Simulation summary

Crystal, Symmetry, Case, Method, Remark, Result, expt.
zinc-blende cadmium(II) selenide, -, -, HSE06@PBE, -, calculated minimum direct band gap 1.383 eV, "band gap 1.7 eV (zincblende, 300 K)"
zinc-blende CuCl, F-43m, started as zinc blende, r²SCAN, doubtful: it includes the strain energy of another functional's geometry, energy relative to wurtzite -0.90 meV atom⁻¹, -
wurtzite zinc(II) sulfide, -, initially wurtzite, LDA, -, calculated minimum direct band gap 1.950 eV, "band gap 3.91 eV (2H, 2 K, gap at Gamma)"
V2CN, P-3m1, spins ferromagnetic, LDA, -, electronic density of states near the Fermi level (within about 0.4 eV) 0.732 states/eV per atom; spin polarization around the Fermi energy -2.44 %; largest single-site spin moment (m_max) 0.223 μ_B, -
anatase-type ZrO2, I41/amd, -, GW (G0W0 from PBE), -, calculated band gap Eg 5.68 eV, ZrO2 (phase not stated): band gap 5.8 eV (gate oxide)
Cs2BaHfS4, P-3m1, -, PET-OMat-S (machine-learned potential), -, elastic tensor component C44 11.67 GPa, -
iridium ditelluride, C2/m, (001)-plane biaxial strain: +2%, GGA-PBEsol, -, average volume per atom 24.0 Å³ per atom, "unstrained IrTe2 (C2): volume 23.77 Å³/atom (100 K, diffraction)"
scandium(III) oxide, R-3c, "+2% strain along [0001], no Poisson relaxation", GGA-PBEsol, -, average nearest-neighbour interatomic distance 2.070 Å; minimum first-shell distance around Sc 2.070 Å; longest Sc–neighbour distance in the first coordination sphere 2.202 Å, -